Computed values

When monoclinic GeAs (space group C2/m) is calculated with r²SCAN+D3(BJ), the m$_{e}$* is 0.12 mₑ. When it is measured, the electron mass is 0.18 m_e (single crystal, light holes, 120 K, time-resolved ARPES).
When MgCd$_{2}$Cl$_{6}$ (space group No. 162) is calculated with vdW-DF-C09, the m$_{e}$* is 0.38 mₑ.
When Al$_{8}$Te$_{3}$Se$_{3}$S$_{2}$ (space group No. 6) is calculated with r²SCAN+D3(BJ), the m$_{e}$* is 0.57 mₑ.
When CaY$_{2}$TeSe$_{3}$ (space group No. 6) is calculated with DFT-PBEsol (remark: doubtful), the m$_{e}$* is 0.37 mₑ.
When In$_{2}$ScGaAl$_{4}$O$_{12}$ (space group No. 1) is calculated with DFT-PBE, the m$_{e}$* is 0.35 mₑ.
When a sheet of WSTe (space group R3m) (1 layer) is calculated with PBE+D3(BJ), the m$_{e}$* is 0.62 mₑ.
We ran GLLB-SC on Sb4SSeTe4 (space group Cm) and found that its m$_{e}$* is 0.31 mₑ.
We ran DFT (r2SCAN) on Lu$_{2}$TaNbO$_{8}$ (space group No. 3) and found that its m$_{e}$* is 4.36 mₑ.
We ran r²SCAN+D3(BJ) on a 2D sheet of Ge$_{2}$CO$_{2}$ (space group No. 119) (5L) and found that its m$_{e}$* is 0.30 mₑ.
We ran DFT-PBE on Li4Zn4As3P (space group P-43m) and found that its m$_{e}$* is 0.06 mₑ.
We ran PBE+D3(BJ) on ZrSn$_{2}$S$_{6}$ (space group No. 12) and found that its m$_{e}$* is 0.66 mₑ.
When Zn$_{4}$Ge$_{2}$SnSiN$_{8}$ (space group No. 1) is calculated with DFT-PBE, the m$_{e}$* is 0.18 mₑ.
When GeBi$_{2}$Te$_{4}$ (space group No. 160) is calculated with rev-vdW-DF2 (remark: doubtful), the m$_{e}$* is 0.13 mₑ.
We ran DFT-PBEsol on Sc3In2GaN6 (space group C2/m) (remark: doubtful) and found that its m$_{e}$* is 0.07 mₑ.
We ran DFT (r2SCAN) on ordered CsBr$_{0.5}$Cl$_{0.5}$ (space group No. 123) and found that its m$_{e}$* is 0.34 mₑ.
We ran DFT (LDA) on Ge$_{5}$SSe$_{2}$Te$_{2}$ (space group No. 8) (remark: doubtful: the gap is so narrow that the bands may be inverted) and found that its m$_{e}$* is 0.13 mₑ.